Simulation summary

[DFT-PBE] HfZr (#187): lattice parameter a = 3.217 Å, unit-cell parameter c = 5.127 Å, crystallographic density Dx = 9.748 g cm⁻³, mean nearest-neighbor separation = 3.165 Å, shortest nearest-neighbor distance = 3.165 Å
[DFT-PBE] lead sulfide (PbS) (#139), Sb substituting for Pb, under -0.5% of biaxial strain in the (001) plane, 25% Sb: lattice parameter a = 4.228 Å, unit-cell parameter c = 5.938 Å, average of the 6 shortest interatomic distances from the doping site = 2.942 Å, relative change in mean atomic volume = -1.309 %
[rev-vdW-DF2] antimony selenoiodide (SbSeI) (#14), As substituting for Se, 1 in 12: lattice parameter a = 4.134 Å, lattice parameter b = 10.47 Å, unit-cell parameter c = 8.762 Å, average of the 3 shortest interatomic distances from the doping site = 2.745 Å, relative change in mean atomic volume = -0.219 %
[DFT-PBEsol] RuNiAl₂ (#123): lattice parameter a = 2.975 Å, unit-cell parameter c = 5.685 Å, crystallographic density Dx = 7.055 g cm⁻³, mean nearest-neighbor separation = 2.536 Å, shortest nearest-neighbor distance = 2.534 Å
[DFT-PBE] LiMg₂Pt (#166), In substituting for Li, under +2% of biaxial strain in the (111) plane, 1 in 8: lattice parameter a = 4.633 Å, unit-cell parameter c = 11.12 Å, average of the 8 shortest interatomic distances from the doping site = 2.900 Å, relative change in mean atomic volume = 0.869 %
[DFT-PBE] WO3 (P4/nmm), Ta substituting for W, 1 in 8: lattice parameter a = 5.396 Å, unit-cell parameter c = 3.970 Å, average of the 5 shortest interatomic distances from the doping site = 1.948 Å, relative change in mean atomic volume = 0.771 %
[DFT-PBEsol] GaAl5N6, (10-10) film, about 9 Å thick ({11-20} on the underlying hexagonal axes): lattice parameter a = 5.024 Å, lattice parameter b = 5.409 Å, mean nearest-neighbor separation = 1.849 Å, thickness between the outermost atoms = 7.929 Å
[DFT-PBE] MgZnO₂ (#6), Ga substituting for Zn (site 1 of 3), 1 in 6: lattice parameter a = 5.285 Å, lattice parameter b = 3.061 Å, unit-cell parameter c = 7.486 Å, average of the 6 shortest interatomic distances from the doping site = 2.111 Å, relative change in mean atomic volume = 2.034 %
[DFT-PBE] L21 MnNi₂In: lattice parameter a = 6.061 Å; vs measured: a = 6.067 Å (L2_1 Heusler, cubic, 293 K, X-ray diffraction)
[rev-vdW-DF2] Fe₂AsI (#99), Sn substituting for As, 25% Sn: lattice parameter a = 3.584 Å, unit-cell parameter c = 6.281 Å, average of the 4 shortest interatomic distances from the doping site = 2.636 Å, relative change in mean atomic volume = 2.156 %
[PBE+D3(BJ)] SnF4 (I4/mmm): lattice parameter a = 4.141 Å, unit-cell parameter c = 8.051 Å, crystallographic density Dx = 4.684 g cm⁻³, mean nearest-neighbor separation = 1.974 Å, average nearest-neighbor distance around Sn (CN = 6) = 2.017 Å; vs measured: a = 4.048, c = 7.93 Å (SnF4 type), density 4.78 g/cm³ (tetragonal)
[DFT-PBEsol] Li₃Mg₂ (#156), Cu substituting for Li (site 2 of 6), 1 in 24: lattice parameter a = 3.081 Å, unit-cell parameter c = 24.85 Å, average of the 12 shortest interatomic distances from the doping site = 2.945 Å, relative change in mean atomic volume = -2.552 %
[DFT (LDA)] Li₄Rh₂HgSi (#160), In substituting for Si, 1 in 4: lattice parameter a = 4.210 Å, unit-cell parameter c = 20.96 Å, average of the 8 shortest interatomic distances from the doping site = 2.664 Å, relative change in mean atomic volume = 2.847 %
[DFT-PBEsol] Li₄MoCrO₈ (#38): lattice parameter a = 6.291 Å, lattice parameter b = 5.807 Å, unit-cell parameter c = 8.540 Å
[DFT-r2SCAN] Y₄MgZnS₈ (#216): lattice parameter a = 11.05 Å
[DFT-PBEsol] Ti₂CO (#166), P substituting for C, 1 in 7: lattice parameter a = 3.056 Å, unit-cell parameter c = 15.12 Å, average of the 6 shortest interatomic distances from the doping site = 2.301 Å, relative change in mean atomic volume = 4.226 %
[DFT-PBEsol] AgCuIn₄ (#97): lattice parameter a = 6.774 Å, unit-cell parameter c = 5.347 Å
[DFT-PBE] InAlAs₂ (#160), Ge substituting for In, under -1.2% of biaxial strain in the (0001) plane ({111} on the underlying cubic axes), 1 in 7: lattice parameter a = 4.156 Å, unit-cell parameter c = 20.81 Å, average of the 4 shortest interatomic distances from the doping site = 2.537 Å, relative change in mean atomic volume = 0.210 %
[DFT-PBEsol] InGaSe₂ (#123), Si substituting for Ga, 25% Si: lattice parameter a = 3.989 Å, unit-cell parameter c = 5.614 Å, average of the 6 shortest interatomic distances from the doping site = 2.738 Å, relative change in mean atomic volume = -0.007 %
[DFT-PBEsol] sodium plumbite (Na₂PbO₂) (#19): lattice parameter a = 5.030 Å, lattice parameter b = 6.752 Å, unit-cell parameter c = 9.823 Å, crystallographic density Dx = 5.677 g cm⁻³, mean nearest-neighbor separation = 2.219 Å, shortest nearest-neighbor distance = 2.149 Å
[DFT-PBEsol] Cs₂NaAsO₄ (#11): lattice parameter a = 6.061 Å, lattice parameter b = 6.146 Å, unit-cell parameter c = 8.221 Å
[DFT-r2SCAN] NbMoCN (#156), Sb substituting for Mo, 25% Sb: lattice parameter a = 3.028 Å, unit-cell parameter c = 5.539 Å, average of the 6 shortest interatomic distances from the doping site = 2.302 Å, relative change in mean atomic volume = 5.029 %
[DFT-PBEsol] HfZrTiN₃ (#44): lattice parameter a = 3.137 Å, lattice parameter b = 4.437 Å, unit-cell parameter c = 9.399 Å, crystallographic density Dx = 9.130 g cm⁻³, mean nearest-neighbor separation = 2.188 Å, shortest nearest-neighbor distance = 2.178 Å
[DFT-PBE] Sc₂AlN₃ (#164): lattice parameter a = 3.103 Å, unit-cell parameter c = 15.09 Å